First-principles data

crystal & symmetry & expt. & method & formation energy [eV per atom] \\
\hline
BaTiO3 & I4cm & BaTiO3 (P4mm): formation enthalpy = -1660 kJ/mol (298 K, Barin's thermochemical tables) & DFT-r2SCAN & -3.4 \\
Be$_4$CuPt & F222, #22 & - & DFT-r2SCAN & -0.3 \\